Within r2SCAN, GaAlNAs (No. 160) (uniaxial [0001] strain of -1%) is found to have a density of states within about 0.2 eV of the Fermi energy of 0.114 states/eV per atom.
Mo2GeSi3 (No. 38) (uniaxial [100] strain of -0.8%) was studied in r2SCAN, where its density of states within about 0.2 eV of the Fermi energy equals 0.074 states/eV per atom, its strain energy per atom equals 1.245 meV/atom and its σ_uniaxial (tensile > 0) equals -3.518 GPa.
Within LDA, Mg3ZnTe4 (No. 221) (remark: doubtful) is found to have a density of states within about 0.2 eV of the Fermi energy of 0.208 states/eV per atom.
Within rev-vdW-DF2, silicon carbide (SiC) (No. 187) (starting model isostructural with WC) is found to have a density of states within about 0.2 eV of the Fermi energy of 0.295 states/eV per atom, a ⟨vF⟩ of 10.55 10⁵ m/s and a total-energy difference E − E_P-6m2 of 790.6 meV/atom.
RuFe2Pd (No. 123) (biaxially strained by +0.75% in the (100) plane) was studied in PBEsol (remark: not the ground state), where its density of states within about 0.2 eV of the Fermi energy equals 1.573 states/eV per atom, its spin polarization near EF equals -26.75 %, its highest spin moment of any atom equals 2.796 μB, its strain energy per atom equals 0.276 meV/atom and its mean biaxial stress (tension positive) equals 0.500 GPa.
Within revPBE, Sn4Ge3 (No. 12) is found to have a density of states within about 0.2 eV of the Fermi energy of 0.481 states/eV per atom.
Within r2SCAN, LaPd2As2 (No. 123) is found to have a density of states within about 0.2 eV of the Fermi energy of 0.336 states/eV per atom.
Within LDA, rock-salt tantalum monocarbide (No. 225) is found to have a density of states within about 0.2 eV of the Fermi energy of 0.312 states/eV per atom, a ⟨vF⟩ of 9.668 10⁵ m/s, a directionally averaged bare plasma frequency of 8.219 eV and a ⟨ρλ⟩ (orientational average) of 6.978 10⁻¹⁶ Ω m². In the lab, TaC (Fm-3m) shows a plasma energy of 7.9 eV (fit to optical phase data).
Within PBEsol, MnFePd3Ni3 (No. 47) (at 1.5 gigapascals) is found to have a density of states within about 0.2 eV of the Fermi energy of 0.677 states/eV per atom, a spin polarization near EF of -37.27 % and a highest spin moment of any atom of 3.615 μB.
Within PBE+D3(BJ), HfMoS3Te (No. 156) is found to have a density of states within about 0.2 eV of the Fermi energy of 0.572 states/eV per atom.
WNbS4 (No. 187) (in the unit cell of WReS4) was studied in rev-vdW-DF2, where its density of states within about 0.2 eV of the Fermi energy equals 0.418 states/eV per atom.
Within PBE, FeB-type LaSi (Pnma) is found to have a density of states within about 0.2 eV of the Fermi energy of 0.907 states/eV per atom.